[GGA-PBEsol] CoNiB (Aem2), -1.5% biaxial strain in the (100) plane: D(E) averaged from about 0.4 eV below to about 0.4 eV above EF = 0.960 states/eV per atom, DOS spin polarization near EF = -25.64 %, maximum local spin moment = 0.563 μB, strain energy Es = 5.853 meV per atom, avg. in-plane stress (+ = tension) = -7.778 GPa
[GGA-PBEsol] Pd5Cu4Ge2Sb (P3m1): D(E) averaged from about 0.4 eV below to about 0.4 eV above EF = 0.345 states/eV per atom
[MS-B86bl] Fe5B2Si (I4/mcm): D(E) averaged from about 0.4 eV below to about 0.4 eV above EF = 0.639 states/eV per atom, DOS spin polarization near EF = -34.08 %, maximum local spin moment = 2.277 μB
[r²SCAN] InGa2Sb3As6 (P3m1): D(E) averaged from about 0.4 eV below to about 0.4 eV above EF = 0.303 states/eV per atom
[HSE] gallium bismuth telluride (GaBiTe2) (P-1): D(E) averaged from about 0.4 eV below to about 0.4 eV above EF = 0.276 states/eV per atom
[rev-vdW-DF2] Ag8In3Sn intermetallic (R3m), +2% [0001] uniaxial strain: D(E) averaged from about 0.4 eV below to about 0.4 eV above EF = 0.356 states/eV per atom
[HSE] Y4Sb3Bi (Pmmm): D(E) averaged from about 0.4 eV below to about 0.4 eV above EF = 0.089 states/eV per atom
[r²SCAN] uranium palladium arsenide (UPdAs2) (P4/nmm): D(E) averaged from about 0.4 eV below to about 0.4 eV above EF = 0.861 states/eV per atom, maximum local spin moment = 1.974 μB [experimental value: ordered moment = 1.69 μB (for U, 8.7 K, neutron diffraction)]
[LDA] hafnium rhodium phosphide (HfRhP) (Pnma), +3% (001) biaxial strain (remark: doubtful): D(E) averaged from about 0.4 eV below to about 0.4 eV above EF = 0.258 states/eV per atom
[r²SCAN] Rh5Co intermetallic (P4/mmm), -1% [001] uniaxial strain: D(E) averaged from about 0.4 eV below to about 0.4 eV above EF = 1.227 states/eV per atom, maximum local spin moment = 2.097 μB
[GGA-PBEsol] HfFe2Pd9 intermetallic (P4/mmm), +2% (110) biaxial strain, out-of-plane dimension fixed: D(E) averaged from about 0.4 eV below to about 0.4 eV above EF = 0.860 states/eV per atom, DOS spin polarization near EF = -35.60 %, maximum local spin moment = 3.432 μB, strain energy Es = 15.50 meV per atom, avg. in-plane stress (+ = tension) = 8.127 GPa
[r²SCAN] Zr5Co2SiGe3 (P3m1): D(E) averaged from about 0.4 eV below to about 0.4 eV above EF = 0.605 states/eV per atom, DOS spin polarization near EF = -14.14 %, maximum local spin moment = 1.547 μB
[HSE] Rh2ZnCoBi8 intermetallic (I4/mmm): D(E) averaged from about 0.4 eV below to about 0.4 eV above EF = 0.351 states/eV per atom
[r²SCAN] magnesium germanide (MgGe6) (Cmcm), using the NaGe6 cell parameters: D(E) averaged from about 0.4 eV below to about 0.4 eV above EF = 0.300 states/eV per atom
[HSE] B2Al6N4Sb3As (Cm): D(E) averaged from about 0.4 eV below to about 0.4 eV above EF = 0.115 states/eV per atom
[LDA] Ag8CuSn3 intermetallic (P3m1), under 2 GPa (remark: doubtful): D(E) averaged from about 0.4 eV below to about 0.4 eV above EF = 0.351 states/eV per atom
[BLYP] PbCa2CuSi2O8 (P-3m1), using the BaCa2CuSi2O8 cell parameters (remark: doubtful: the run may have ended in a false, metastable or unconverged electronic or spin state): D(E) averaged from about 0.4 eV below to about 0.4 eV above EF = 0.343 states/eV per atom, maximum local spin moment = 0.000 μB
[PBEsol+SOC] Cu2Co8In5Ga intermetallic (I4/mmm): D(E) averaged from about 0.4 eV below to about 0.4 eV above EF = 1.046 states/eV per atom, maximum local spin moment = 1.106 μB, max. abs. orbital moment on a single atom = 0.108 μB
[GGA-PBEsol] YFeCd5 intermetallic (P4/mmm), using the YFeIn5 cell parameters: D(E) averaged from about 0.4 eV below to about 0.4 eV above EF = 0.901 states/eV per atom, Voigt–Reuss–Hill shear modulus = 23.47 GPa, Hill-averaged Young's modulus = 62.47 GPa, maximum local spin moment = 2.557 μB, isotropic Poisson ratio (VRH) = 0.331, speed of sound (longitudinal, polycrystalline) = 3.478 km s⁻¹
[rev-vdW-DF2] BaSrAu2Sn intermetallic (Imm2), ordered Imm2 structure with 47% unlike-atom pairs: D(E) averaged from about 0.4 eV below to about 0.4 eV above EF = 0.403 states/eV per atom
[GGA-PBEsol] FeCoMn intermetallic (Pnma), +1% [010] uniaxial strain: D(E) averaged from about 0.4 eV below to about 0.4 eV above EF = 1.248 states/eV per atom, strain energy Es = 1.763 meV per atom, σ (uniaxial, tension positive) = 5.399 GPa
[rMS-RPBEl] Ru7Si2O12 (C2/c): D(E) averaged from about 0.4 eV below to about 0.4 eV above EF = 0.438 states/eV per atom
[GFN1-xTB (tight binding)] tin germanide (SnGe11) (C222): D(E) averaged from about 0.4 eV below to about 0.4 eV above EF = 0.064 states/eV per atom
[OFR2] tantalum aluminum sulfide (Ta3Al2S6) (R32): D(E) averaged from about 0.4 eV below to about 0.4 eV above EF = 0.253 states/eV per atom
[GGA-PBEsol] strontium tungsten tin oxide (Sr4WSnO8) (P4/mmm), uniaxial ε_[100] = +4.5%, ε⊥ = 0: D(E) averaged from about 0.4 eV below to about 0.4 eV above EF = 0.245 states/eV per atom, strain energy Es = 20.60 meV per atom, σ (uniaxial, tension positive) = 9.430 GPa
[HSE] Ta3Co7RuAl (P3m1): D(E) averaged from about 0.4 eV below to about 0.4 eV above EF = 0.426 states/eV per atom, DOS spin polarization near EF = -7.70 %, maximum local spin moment = 2.159 μB
[WC] molybdenum(IV) oxide (MoO2) (Pa-3): D(E) averaged from about 0.4 eV below to about 0.4 eV above EF = 0.460 states/eV per atom, DOS spin polarization near EF = 28.86 %, maximum local spin moment = 1.632 μB
[WC] HgInGa4Se8 (P-42m): D(E) averaged from about 0.4 eV below to about 0.4 eV above EF = 0.259 states/eV per atom
[GGA-PBEsol] Ni4Cu5Sn3 intermetallic (P3m1), +1% (11-20) biaxial strain, out-of-plane dimension fixed: D(E) averaged from about 0.4 eV below to about 0.4 eV above EF = 0.479 states/eV per atom, strain energy Es = 2.830 meV per atom, avg. in-plane stress (+ = tension) = 3.350 GPa
[r²SCAN] Pd2CuSn (Pmmm): D(E) averaged from about 0.4 eV below to about 0.4 eV above EF = 0.442 states/eV per atom
[r²SCAN+rVV10] Co4Pd5PtNi2 intermetallic (P1), ordered P1 structure with 25% unlike-atom pairs: D(E) averaged from about 0.4 eV below to about 0.4 eV above EF = 0.844 states/eV per atom, DOS spin polarization near EF = -64.78 %, maximum local spin moment = 2.181 μB
[OFR2] Ti2WMoS8 (Imm2): D(E) averaged from about 0.4 eV below to about 0.4 eV above EF = 0.278 states/eV per atom